CGe4Si5(010) surface [Cm], 3.7 Å film by HSE06 => computed minimum direct band gap 1.552 eV
PbClI [P4/nmm], (100) surface, 7.1 Å film by r2SCAN+rVV10 => computed minimum direct band gap 2.814 eV
O5RbSr2Ta(100) surface [Immm], 8.0 Å film by MS-PBEl => computed minimum direct band gap 2.567 eV
NaBi3O4Br2 [Amm2], (110) surface, 5.9 Å film by PBEsol => computed minimum direct band gap 2.256 eV
As3BiSe6 [P21/m] by HISS+SOC => computed minimum direct band gap 1.180 eV
CdHgSe2(010) surface [Cm], 4.3 Å film by PBEsol => computed minimum direct band gap 1.462 eV
CdPb3SSe3 [Imm2] by HSE06 => computed minimum direct band gap 1.584 eV, hole conductivity effective mass (directional harmonic mean) 0.224 m₀
K3InBr4 [I4/mmm], (100) surface, 13.1 Å film by HSE06 => computed minimum direct band gap 3.628 eV
AlAs5B2Ga2(010) surface [Cm], 5.6 Å film by HISS => computed minimum direct band gap 1.053 eV
Bi2O4Zn(010) surface [C2/m], 8.5 Å film by HSE06 => computed minimum direct band gap 3.344 eV
AgBi3Br2O4 [Amm2] by r2SCAN => computed minimum direct band gap 2.039 eV
Br2Cl4Rb2Zr(101) surface [I4/m], 17.9 Å film by HSE12 => computed minimum direct band gap 5.009 eV; vs expt.: bulk Br2Cl4Rb2Zr (alloy, Fm-3m): optical gap 3.78 eV (optical band gap)
Al3As2Ga2Sb3 [R3m] by HSE12s => computed minimum direct band gap 0.484 eV
AcScTeO6 [P312], (11-20) surface, 8.0 Å film by PBEsol => computed minimum direct band gap 2.107 eV
CdGe2O5 [P-1] by rVV10 => computed minimum direct band gap 1.839 eV
perovskite bismuth indate(100) surface [Pna21], 6.0 Å film by r2SCAN => computed minimum direct band gap 3.002 eV
Pb2CdSeTe2 [P3m1], (11-20) surface, 4.4 Å film by HISS => computed minimum direct band gap 2.250 eV
Cd3MgS3Se [P3m1] by HSE06 => computed minimum direct band gap 2.008 eV
AgPSe [Pnma], (100) surface, 18.4 Å film by HISS+SOC (remark: doubtful) => computed minimum direct band gap 0.470 eV
CdHg2SeTe2(100) surface [Imm2], 11.3 Å film by HSE06 => computed minimum direct band gap 1.166 eV
Zn2STe [R3m], (11-20) surface, 4.0 Å film by HSE06@PBE => computed minimum direct band gap 3.606 eV
PbS5Sr4(100) surface [I4/mmm], 6.3 Å film by r2SCAN+rVV10 => computed minimum direct band gap 0.706 eV
CaCl2I2Rb2(100) surface [I4/mmm], 8.0 Å film by optB88-vdW => computed minimum direct band gap 3.565 eV
orthorhombic calcium zirconate(001) surface, 8.3 Å film by HSE06 => computed minimum direct band gap 5.287 eV
LaScO3 [P21/m] by TASK => computed minimum direct band gap 5.757 eV; vs expt.: LaScO3 (Pnma): band gap 6.0 eV (onset of optical conductivity)
SrCuSF [P4/nmm], (100) surface, 13.6 Å film by HSE06 => computed minimum direct band gap 2.661 eV; vs expt.: bulk SrCuSF (P4/nmm): band gap 3.1 eV
BaO3 [Aea2] by TASK => computed minimum direct band gap 3.874 eV
SeTe2Zn3 [Cc] by GAM => computed minimum direct band gap 1.274 eV
AgBiSr(11-20) surface [P63mc], 7.3 Å film by r2SCAN => computed minimum direct band gap 0.261 eV
BeS3Zn2(010) surface [Imm2], 11.0 Å film by HSE06 => computed minimum direct band gap 4.026 eV
rubidium hydrosulfide (RbHS) [R3m], (11-20) slab, 10.3 Å film by HSE06 => computed minimum direct band gap 3.916 eV
Pb3Se4Sn2Te(11-20) surface [R3m], 4.3 Å film by HSE06 => computed minimum direct band gap 1.826 eV